Simulation summary

## HfTa2ZrSi4 [Pmm2], +3% biaxial strain in the (001) plane
PBE results
density of states within about 0.2 eV of the Fermi level: 0.408 states/eV per atom

## ThO2 [I41/amd]
r2SCAN results
static permittivity: 12.7
experiment: ThO2 (phase not stated): static permittivity 18.9 (single crystal, at 0.3 MHz, high purity)

## Al2NP [P3m1], -2.4% uniaxial strain along [1-100]
PBE results
mean transverse strain: 0.659 %

## Ce2SnS5 [Pbam, no. 55], (100) in-plane biaxial strain of +0.5%
LDA results
remark: doubtful
density of states within about 0.4 eV of the Fermi level: 1.203 states/eV per atom
spin polarisation near the Fermi level: 63.38 %

## VSn2S6, freestanding sheet, under an in-plane biaxial strain of -1%
PBE results
remark: doubtful
work function: 5.81 eV

## LiOsO3 [R-3c, no. 167], (10-10) in-plane biaxial strain of -1.5%
PBE results
density of states within about 0.2 eV of the Fermi level: 0.507 states/eV per atom
energy relative to the unstrained cell: 3.735 meV/atom
mean in-plane stress, positive in tension: -4.113 GPa

## W3NbS8 [P-6m2, no. 187], (0001) in-plane biaxial strain of -1.5%
PBE+D3(BJ) results
lattice constant a: 3.140 Å
lattice constant c: 24.18 Å
density: 7.243 g/cm³
mean distance to the nearest neighbour: 2.411 Å
shortest distance from W to its first shell of neighbours: 2.404 Å
longest distance from W to its first shell of neighbours: 2.404 Å

## Ni2Co21B6 [Fm-3m]
MACE-MPA-0 (machine-learned potential) results
remark: without LO-TO splitting
top optical phonon: 571 cm-1

## cubic PbHfO3 [Pm-3m, no. 221]
PBEsol results
calculated smallest direct gap: 2.392 eV
experiment: PbHfO3 (perovskite, Pbam): band gap 3.4 eV (optical measurement)

## Au3Al2GaSe6 [Cm, no. 8]
PET-OMat-S (machine-learned potential) results
remark: without LO-TO splitting
top optical phonon: 335 cm-1

## SiGe [Imm2, no. 44], (001) in-plane biaxial strain of -1.5%
LDA results
volume: 21.4 Å³/atom

## cubic perovskite KNiF3 [Pm-3m, no. 221]
PBE results
largest spin moment on one atom: 1.601 μB
experiment: ordered moment 2.2 μB (cubic, for Ni, 4.2 K)